Computed values

## monoclinic Dy2O2(SO4) (C2/c, No. 15), (20-1) facet, top layer 2 O, then O, from the bulk band edges
HSE06 results
remark: 4f levels left out
IP: 7.82 eV

## NaLiCO3 (P1), (010) surface, ending in Li over Li and O, from the bulk band edges
r2SCAN results
IP: 5.36 eV

## orthorhombic Ca2MoO4 (001) surface (Pbca, No. 61), top layer O, then Ca, from the bulk band edges
HSE06 results
IP: 2.94 eV

## monoclinic AgAlSeS (110) surface (Cc, No. 9), top layer Ag, then Se, from the bulk band edges
HSE06 results
IP: 6.35 eV

## InAsO4·H2O (P-1), (1-10) surface, ending in H (out of H2O) over OH (out of H2O) and O, from the bulk band edges
r2SCAN results
IP: 7.86 eV

## orthorhombic Sb2Se3 (Pnma), (100) surface, ending in Se over Sb, from the bulk band edges
r2SCAN+rVV10 results
IP: 5.31 eV
lab value: ionisation energy = 5.13 eV (orthorhombic, Pbnm setting, (100) face, XPS valence band edge and secondary electron cut-off)

## monoclinic BaSiO3 (110) surface (C2/c, No. 15), top layer a half layer of Ba, then O, O, Ba and Si, from the bulk band edges
r2SCAN results
IP: 5.70 eV

## Fe4O5 (Cmcm), (001) surface, ending in Fe over O and FeO, from the bulk band edges
r2SCAN+U results
IP: 5.64 eV

## tetragonal Ti2Ni2GaSb (112) surface (I-42d, No. 122), top layer Ti, then Ti and 2 Ni, from the bulk band edges
r2SCAN results
IP: 3.80 eV

## Sm2SCl4 (C2/c), (311) surface, ending in half a plane of Cl over half a plane of Cl and SCl, from the bulk band edges
HSE06 results
remark: 4f levels left out
IP: 7.71 eV

## monoclinic Sr3B2S6 (10-1) surface (C2/c, No. 15), top layer S, then Sr, from the bulk band edges
r2SCAN results
IP: 4.90 eV

## Ba2SiTe2S2 (P21/m), (001) surface, ending in Ba over Te, from the bulk band edges
HSE06 results
IP: 4.05 eV

## Ba5SrO6 (C2/m), (131) surface, ending in Ba5SrO6 over Ba5SrO6, from the bulk band edges
r2SCAN results
IP: 3.39 eV

## Ni3Mo2O8(TeO3) (C2/m), (110) surface, ending in O over Ni, O (out of MoO2), MoO (out of MoO2), O and O, from the bulk band edges
HSE06 results
IP: 7.33 eV

## tetragonal double perovskite Sr2GaSbO6 (001) surface, top layer Sr2O2, then GaSbO4, from the bulk band edges
HSE06 results
IP: 4.89 eV

## hexagonal Ce3BeCrS7 (10-11) surface (P63, No. 173), top layer S, then a half layer of S and Cr, from the bulk band edges
r2SCAN results
IP: 5.25 eV